Calculated properties

When cubic Bi₂Mn₃O₉ (#197) is calculated with derived from a Pourbaix diagram (r²SCAN+U, with tabulated energies of ions and oxides), the largest thermodynamic driving force for aqueous decomposition at pH 14 over the 0.6 to 1.5 V potential window, normalized per Mn atom is 1.23 eV.